Computed values

DFT (PBEsol) predicts that Al$_4$CaO$_8$Sr (F-43m) has a conduction-band effective mass of 0.35 mₑ. DFT (PBEsol) predicts that Zn3MoN4 (Pmn21) (-3% biaxial strain in the (001) plane) has a volume per atom of 11.5 A^3/atom. Experiment gives unstrained Zn3MoN4 (Pmn21) a volume of 12.33 Å³/atom (295 K, diffraction). r2SCANh predicts that Hf2SnSSe5 (Cm) (+3% uniaxial strain along [010]) has a calculated VBM–CBM gap of 0.69 eV. DFT-LDA predicts that LiRhSnZr (F-43m) (biaxially strained by -1.5% in the (001) plane) has a volume per atom of 15.8 A^3/atom. DFT (PBEsol) predicts that ZrTa3C4 (I4/mmm) has an electron-phonon resistivity at 300 K of 16.9 micro-ohm cm. CHGNet 0.3.0+D3(BJ) (machine-learned potential) gives γ-CsPbI3 (Pnma) (-0.8% uniaxial strain along [100]) a volume per atom of 44.1 A^3/atom. Experiment gives unstrained CsPbI3 (Pnma) a volume of 44.51 Å³/atom (295 K, diffraction). r2SCAN+rVV10+SOC gives Au$_2$RhTa (P4/mmm) a mean density of states in a window of roughly ±0.2 eV centred on E$_F$ of 1.054 states/eV per atom and a mean Fermi speed of 2.726 10⁵ m/s. DFT (PBEsol) gives CuF$_6$Mo (R-3) a volume per atom of 13.2 A^3/atom. hybrid DFT (HSE06) gives Hf$_2$NiSi$_2$ (Immm) a lowest optical phonon frequency at Γ (imaginary shown as negative) of 134.4 cm-1. hybrid DFT (HSE06) predicts that 8H-CSi (P6$_3$mc) (ε_[0001] = +1.5%, uniaxial) has a calculated VBM–CBM gap of 2.62 eV. In the lab, unstrained CSi (8H, P63mc) shows a band gap of 2.86 eV (indirect, exciton gap). vdW-DF-C09 gives SnHfNb2S8 (P2/m) a mean density of states in a window of roughly ±0.4 eV centred on E$_F$ of 0.409 states/eV per atom. DFT (PBEsol) predicts that Br$_4$Cl$_2$CsLiSn (C2) (ε$_{biax}$ = -3% in the (001) plane, all other strains zero) has a lowest optical phonon frequency at Γ (imaginary shown as negative) of 31.63 cm-1. DFT (PBEsol) predicts that AsGe$_2$P (I4$_1$md) has a mean density of states in a window of roughly ±0.4 eV centred on E$_F$ of 0.252 states/eV per atom, a highest Γ-point phonon frequency of the simulation cell of 312.0 cm-1 and an alloy formation enthalpy from the I4mm parent compounds GeP and GeAs of 14.27 meV per atom. hybrid DFT (HSE06) predicts that SiO2 (R32) has a calculated direct band gap of 7.519 eV. Measurements on SiO2 (P42/mnm) find an optical gap of 8.75 eV (single crystal, 290 K, optical absorption threshold). DFT (r2SCAN) gives AuGaMg$_4$ (I422) (in the Mg$_4$CuGa lattice) an average nearest-neighbor distance ⟨d$_{NN}$⟩ of 2.731 Å and an avg. NN distance at the Au site (10 neighbors) of 2.760 Å. PET-OMat-S (machine-learned potential) gives Ti3MoRh2 (P4/mmm) (remark: without LO-TO splitting) a highest-frequency Γ mode without LO–TO splitting of 296 cm-1. PET-MAD-S 1.6 (machine-learned potential) gives Al$_4$As$_2$NP (P3m1) an elastic constant C$_{44}$ of 41.65 GPa, a Poisson's ratio from the Hill-averaged bulk and shear moduli of 0.313, a calculated Vickers hardness (empirical relation) of 5.724 GPa, a speed of sound (longitudinal, polycrystalline) of 6.475 km s⁻¹, an aggregate shear-wave velocity V$_S$ of 3.380 km s⁻¹ and a Debye temperature (elastic) of 422.4 K. DFT (r2SCAN) gives C$_2$TiW (Amm2) a total EPC strength λ of 0.448 and an electron mean free path at 300 K of 3.724 nm. AM05 gives NiRh$_5$ (P4/mmm) a ΔH$_f$ of 0.02 eV per atom. MS2 predicts that PbTe (P63/mmc) (-0.8% uniaxial strain along [11-20]) has a volume per atom of 33.9 A^3/atom. Measurements on unstrained PbTe (Fm-3m) find a volume of 29.18 Å³/atom (diffraction). DFT (PBEsol) predicts that Cu$_2$MgSrZn$_2$ (P-3m1) has a mean density of states in a window of roughly ±0.2 eV centred on E$_F$ of 0.442 states/eV per atom. DFT (PBEsol) predicts that Li2O (Fm-3m) (+1.6% biaxial strain in the (110) plane) (remark: without LO-TO splitting) has a highest-frequency Γ mode without LO–TO splitting of 529 cm-1. In the lab, unstrained Li2O (antifluorite, Fm-3m) shows a highest zone-centre phonon of 520 cm⁻¹ (powder, Raman spectroscopy). hybrid DFT (HSE06) gives BCMn$_4$ (I422) (remark: without LO-TO splitting) a highest-frequency Γ mode without LO–TO splitting of 622 cm-1. optB88-vdW gives GeSb$_2$Te$_4$ (R3m) a volume per atom of 32.7 A^3/atom. DFT-LDA gives CdMg$_4$O$_6$Zn (C2/m) a volume per atom of 9.9 A^3/atom. HSE06+D3(BJ) predicts that AgHSe (Aem2) (remark: doubtful: it relaxed to a cell whose proportions differ from the given one's by over 8%; without LO-TO splitting) has a highest-frequency Γ mode without LO–TO splitting of 2365 cm-1. optB86b-vdW predicts that IrNi2GaB (P4/mmm, No. 123) has a calculated VBM–CBM gap of 0.00 eV. DFT (PBEsol) predicts that AlCu$_2$InSe$_4$ (I-4) has a G$_{Hill}$ of 25.38 GPa, a VRH-averaged elastic modulus E of 67.65 GPa, an elastic constant C$_{11}$ of 88.34 GPa, an elastic constant C$_{12}$ of 56.32 GPa and an elastic constant C$_{13}$ of 57.25 GPa. CHGNet 0.3.0 (machine-learned potential) gives Au$_2$CuNb$_3$Zn$_6$ (Cmmm) (ε_[010] = -2.4%, uniaxial) an E$_{strain}$ of 0.831 meV per atom and a uniaxial stress (tension positive) of -0.636 GPa. HSE06+BSE gives BiO$_6$SbSr$_2$ (R-3) a binding energy of the lowest zero-momentum exciton of 0.462 eV, an optical gap (lowest bright exciton) of 3.575 eV and a RI at 589 nm (incl. excitons) of 2.304. MACE-MPA-0 (machine-learned potential) predicts that α-PbO2-type O$_2$Sn (Pbcn) has a lowest optical phonon frequency at Γ (imaginary shown as negative) of 133.3 cm-1. r2SCAN+D3(BJ) predicts that HfS$_3$Se$_5$Ti$_3$ (P3m1) (remark: without LO-TO splitting) has a highest-frequency Γ mode without LO–TO splitting of 349 cm-1.